Simulation summary

| Compound | Space group | System | Method | Remark | Result | expt. |
|---|---|---|---|---|---|---|
| silica | Ima2, #46 | - | DFT (PBEsol) | - | V/N 18.1 Å^3/atom | SiO2 (P3121): volume = 12.62 Å³/atom (diffraction) |
| Sn2Ge2Se3Te | Pm | - | HSE06@PBE | - | calculated minimum direct band gap 1.105 eV | - |
| Sc2GaAlS6 | R3, #146 | +2% uniaxial strain along [0001] | B3LYP | - | calculated electronic band gap 2.94 eV | - |
| VMoN2 | P-3m1, #164 | P-3m1 order with 12% unlike pairs | DFT (PBE) | doubtful: it includes the strain energy of another functional's geometry | relative energy taking the P3m1 atomic ordering with 12% unlike-species pairs as zero 1.684 meV/atom | - |